When Sr$_{2}$OIF (Cmme) is calculated with r2SCAN+rVV10, the density is 4.63 g/cm³, the energy above competing phases is 13 meV/atom and the cohesive energy is 4.92 eV/atom. We ran r²SCAN on CoCuLaSrO$_{5}$ (Pmm2) and found that its volume is 12.6 Å³ per atom. We ran r2SCAN+U on NiCoFe4O8 (R3m) and found that its volume is 10.7 Å³ per atom. We ran HSE on AlTiTaO6 (P42nm) and found that its calculated least direct gap is 3.74 eV, its density is 6.33 g/cm³ and its energy above competing phases is 37 meV/atom. When InZr$_{2}$C MAX phase (P6$_{3}$/mmc) is calculated with r²SCAN, the energy of formation is -0.83 eV per atom. We ran r²SCAN on Bi$_{2}$LuO$_{4}$Br (P4/mmm) and found that its energy of formation is -2.15 eV per atom. We ran GGA-PBE on Tl3Ag5Te4 (Pm) and found that its net moment is 0.00 μB per atom. When Sc4ZrAlSi4 (Amm2) is calculated with GGA-PBE, the volume is 18.6 Å³ per atom. We ran HSE on AlAuS$_{2}$ (R$\bar{3}$m) and found that its calculated band gap is 2.48 eV. We ran r²SCAN on Al$_{2}$MgC$_{2}$ (P6$_{3}$/mmc) and found that its energy of formation is 0.15 eV per atom. When W$_{2}$Rb$_{3}$I$_{9}$ (R3m) is calculated with r2SCAN+rVV10, the calculated least direct gap is 1.58 eV. When LiYS2 (P212121) is calculated with HSE, the calculated band gap is 3.21 eV. When VFeK$_{2}$O$_{5}$ (P2$_{1}$) is calculated with r2SCAN+U, the density is 2.67 g/cm³ and the energy above competing phases is 37 meV/atom. We ran HSE on ZrSrNaSbO$_{6}$ (F$\bar{4}$3m) and found that its calculated least direct gap is 5.52 eV. We ran r²SCAN on MnNiCuO$_{4}$ (Imma) and found that its largest atomic moment is 2.61 μB, its magnetisation is 0.67 T, its size of the spin polarisation at Fermi level is 100 % and its lead of parallel spins over the best other order is 4 meV per magnetic atom. When PdMnLiGe (F$\bar{4}$3m) is calculated with GGA-PBE, the density is 6.97 g/cm³, the energy above competing phases is 100 meV/atom, the cohesive energy is 3.55 eV/atom and the states at Fermi level is 0.18 per eV per atom. When Ce2FeCo3 (R-3m) (no spin) is calculated with GGA-PBE, the shear modulus is 18 GPa and the Young's modulus is 52 GPa. When EuAlH5 (Immm) is calculated with r²SCAN, the energy of formation is -0.34 eV per atom. We ran a learned potential on Be$_{2}$Li$_{5}$N$_{3}$ (P$\bar{1}$) (pair: Be Li) and found that its cost of the cheapest exchange of two atoms by a learned potential, in cells that it relaxed and DFT didn't is 0.27 eV and its height of the lowest other order in the smallest cells, or in any if it lies clearly below the crystal, by a learned potential, in cells that it relaxed and DFT didn't is 49 meV per atom. We ran r2SCAN+rVV10 on rubidium niobate (Imma) and found that its density is 3.61 g/cm³, its energy above competing phases is 85 meV/atom and its cohesive energy is 5.91 eV/atom. When CaSr$_{2}$AsN (Imma) is calculated with r2SCAN+rVV10, the density is 4.16 g/cm³, the energy above competing phases is 16 meV/atom and the cohesive energy is 3.98 eV/atom. We ran r²SCAN on Zr6Fe8Co14Al (Fm-3m) and found that its energy of formation is -0.20 eV per atom. We ran r²SCAN on MnFe3Ge2O8 (R3m) and found that its volume is 10.6 Å³ per atom. We ran an optimally tuned hybrid (PBE-based) on demicheleite-(I) (bismuth sulfoiodide) (Pnma) and found that its tuned share of exact exchange at short range is 34.0 % and its spread of the Wannier function that it's tuned on is 2.96 Å². We ran HSE on CdRbAs (P$\bar{6}$m2) and found that its calculated least direct gap is 0.50 eV. When lanthanum gadolinium oxide (P3m1) is calculated with r2SCAN+rVV10, the net moment is 0.00 μB per atom. As measured, HgMn (Pm-3m) has a volume of 18.21 Å³/atom (diffraction). We ran GGA-PBE on HgMn (Pnma) and found that its volume is 18.2 Å³ per atom. When barium hexafluorogermanate (R$\bar{3}$m) is calculated with HSE, the calculated least direct gap is 8.56 eV. We ran r²SCAN on Ni$_{6}$TiHf (P$\bar{6}$m2) and found that its energy of formation is -0.45 eV per atom. When Cu$_{4}$S$_{5}$ (P6$_{3}$/mmc) is calculated with GGA-PBE, the volume is 17.5 Å³ per atom. When CrK$_{4}$Se$_{2}$Cl$_{3}$ (R$\bar{3}$m) (compare: mixture) is calculated with GGA-PBE, the volume in PBE is 27.83 Å³ per atom, the formation energy in PBE is -1.480 eV per atom and the largest moment on an atom in PBE is 3.07 μB. We ran HSE on CaSr$_{3}$N$_{2}$Cl$_{2}$ (Cm) and found that its volume is 22.0 Å³ per atom.